Calculated properties

1. Sc4BiTe2Se [P2/m], I substituting for Se, 1 in 4: PBEsol lattice constant a 7.073 Å, lattice constant b 4.080 Å, lattice constant c 7.098 Å, mean distance from the doped site to its 6 nearest neighbours 3.073 Å, change in volume per atom 1.881 %
2. Cd6S5Se [R3], Zn substituting for Cd (site 1 of 4), 1 in 12: r2SCAN lattice constant a 7.205 Å, lattice constant c 20.31 Å, mean distance from the doped site to its 4 nearest neighbours 2.387 Å, change in volume per atom -2.091 %
3. Pt2Cu3 [P4/mmm], Fe substituting for Cu (site 2 of 4), 16.7% Fe: r2SCAN lattice constant a 2.771 Å, lattice constant c 17.11 Å, mean distance from the doped site to its 12 nearest neighbours 2.689 Å, change in volume per atom 0.673 %
4. SrCu$_4$Sn$_2$ [I4/mcm]: r2SCAN lattice constant a 8.153 Å, lattice constant c 7.786 Å, density 7.433 g/cm³, mean distance to the nearest neighbour 2.652 Å, shortest distance between two atoms 2.495 Å [lab value: a = 8.176, c = 7.799 Å (single crystal, diffraction)]
5. chalcopyrite cadmium silicon phosphide, B-on-Si substitution, dopant: B, 6.25%: r2SCAN lattice constant a 5.681 Å, lattice constant c 10.40 Å, mean distance from the doped site to its 4 nearest neighbours 2.027 Å, change in volume per atom -1.252 %
6. Ta$_2$V$_2$C$_3$ [P-1], Zr-on-Ta substitution, 1 out of 10: r2SCAN lattice constant a 3.074 Å, lattice constant b 5.210 Å, lattice constant c 5.410 Å, mean distance from the doped site to its 5 nearest neighbours 2.270 Å, change in volume per atom 0.904 %
7. hexagonal lanthana [P-3m1]: r2SCAN lattice constant a 3.935 Å, lattice constant c 6.126 Å [lab value: a = 3.937, c = 6.13 Å (hexagonal)]
8. monteponite (cadmium(II) oxide), Br-on-O substitution, 1 out of 16: r2SCAN lattice constant a 4.809 Å, mean distance from the doped site to its 6 nearest neighbours 2.634 Å, change in volume per atom 5.453 %
9. AuSnSb [P3m1]: r2SCAN lattice constant a 4.130 Å, lattice constant c 5.077 Å
10. pyrite-type MgSe2 [Pa-3], I substituting for Se, 1 in 16: r2SCAN lattice constant a 6.523 Å, mean distance from the doped site to its 4 nearest neighbours 2.865 Å, change in volume per atom 2.763 %
11. Zr2Sn [I4/mmm]: r2SCAN lattice constant a 3.728 Å, lattice constant c 9.719 Å
12. NaScS$_2$ [R-3m], Br-on-S substitution, 1 out of 14: r2SCAN lattice constant a 3.770 Å, lattice constant c 19.76 Å, mean distance from the doped site to its 6 nearest neighbours 2.889 Å, change in volume per atom 0.904 %
13. half-Heusler MgPdSb [F-43m]: r2SCAN lattice constant a 6.295 Å [lab value: a = 6.284 Å (polycrystal, powder XRD)]
14. perovskite YGaO$_3$ [Pnma], S-on-O substitution (4-fold site), 1 out of 24: HSE06 lattice constant a 5.522 Å, lattice constant b 7.733 Å, lattice constant c 5.303 Å, mean distance from the doped site to its 4 nearest neighbours 2.405 Å, change in volume per atom 3.482 %
15. Co3NiP4 [Pm], Au substituting for Co (site 1 of 3), 1 in 12: r2SCAN lattice constant a 5.044 Å, lattice constant b 3.328 Å, lattice constant c 5.684 Å, mean distance from the doped site to its 10 nearest neighbours 2.605 Å, change in volume per atom 3.980 %
16. CuIn$_3$As$_2$Te$_2$ [P-4m2], Mn-on-Cu substitution, 1 out of 4: r2SCAN lattice constant a 4.422 Å, lattice constant c 12.32 Å, mean distance from the doped site to its 4 nearest neighbours 2.721 Å, change in volume per atom 2.140 %
17. Au$_5$Cu$_2$InSn$_8$ [P-1], Zn-on-Cu substitution, 1 out of 4: r2SCAN lattice constant a 4.377 Å, lattice constant b 7.678 Å, lattice constant c 11.69 Å, mean distance from the doped site to its 8 nearest neighbours 2.812 Å, change in volume per atom 1.037 %
18. Ca$_3$V$_2$O$_8$ (calcium orthovanadate) [R-3m]: HSE06 lattice constant a 5.553 Å, lattice constant c 18.79 Å, density 3.476 g/cm³, mean distance to the nearest neighbour 1.836 Å, mean distance from Ca to its 4 nearest neighbours 2.395 Å [lab value: Ca3V2O8 (II, trigonal, R3c): density 3.177 g/cm³ (X-ray)]
19. Rb2SbSnH [P21/m]: HSE06 lattice constant a 7.204 Å, lattice constant b 4.462 Å, lattice constant c 11.35 Å, density 3.847 g/cm³, mean distance to the nearest neighbour 2.497 Å, β of the conventional cell 102.5 °
20. Cu$_2$ZnI$_4$ [I-42m], Ca-on-Cu substitution, 1 out of 10: r2SCAN lattice constant a 6.110 Å, lattice constant c 12.23 Å, mean distance from the doped site to its 4 nearest neighbours 2.992 Å, change in volume per atom 3.929 %
21. Na$_4$TiO$_4$ (sodium orthotitanate) [P-1]: r2SCAN lattice constant a 5.728 Å, lattice constant b 5.740 Å, lattice constant c 8.650 Å
22. Ta$_2$N (ditantalum nitride) [P-31m]: r2SCAN lattice constant a 5.290 Å, lattice constant c 4.933 Å [lab value: a = 5.255, c = 4.919 Å (trigonal)]
23. VNbO$_4$ [I-4m2]: r2SCAN lattice constant a 3.879 Å, lattice constant c 9.677 Å
24. ScPd4As2 [P42/mnm]: r2SCAN lattice constant a 7.613 Å, lattice constant c 4.022 Å
25. ZrNb3V8 [P3m1], Hf substituting for V (site 2 of 4), 1 in 24: r2SCAN lattice constant a 5.112 Å, lattice constant c 8.271 Å, mean distance from the doped site to its 6 nearest neighbours 2.684 Å, change in volume per atom 1.360 %
26. SrMgSc$_2$Au$_4$ [R-3m], Ti-on-Sc substitution, 1 out of 8: r2SCAN lattice constant a 4.669 Å, lattice constant c 27.62 Å, mean distance from the doped site to its 7 nearest neighbours 2.749 Å, change in volume per atom -0.723 %
27. AgZnGa [P3m1]: r2SCAN lattice constant a 2.939 Å, lattice constant c 6.525 Å
28. Al$_4$NPAs$_2$ [Pmm2], S-on-N substitution, 1 out of 4: r2SCAN lattice constant a 3.829 Å, lattice constant b 7.631 Å, lattice constant c 5.245 Å, mean distance from the doped site to its 4 nearest neighbours 2.459 Å, change in volume per atom 3.594 %
29. Zr$_4$Nb$_2$C$_3$N$_3$ [C2/m], W-on-Zr substitution, 1 out of 12: r2SCAN lattice constant a 5.619 Å, lattice constant b 9.654 Å, lattice constant c 5.597 Å, mean distance from the doped site to its 6 nearest neighbours 2.252 Å, change in volume per atom -1.072 %
30. TiTa3Co8 [P-4m2], Nb substituting for Ta (next to 12 Co and 4 Ta), 1 in 6: r2SCAN lattice constant a 4.767 Å, lattice constant c 6.726 Å, mean distance from the doped site to its 16 nearest neighbours 2.832 Å, change in volume per atom 0.167 %
31. Fr2CrSe2 [Ibam], Bi substituting for Cr, 1 in 6: PBEsol lattice constant a 7.620 Å, lattice constant b 14.57 Å, lattice constant c 6.728 Å, mean distance from the doped site to its 4 nearest neighbours 2.819 Å, change in volume per atom 2.745 %
32. MgTi$_3$O$_6$ [R-3]: HSE06 lattice constant a 5.180 Å, lattice constant c 13.86 Å, density 4.084 g/cm³, mean distance to the nearest neighbour 1.971 Å, shortest distance between two atoms 1.947 Å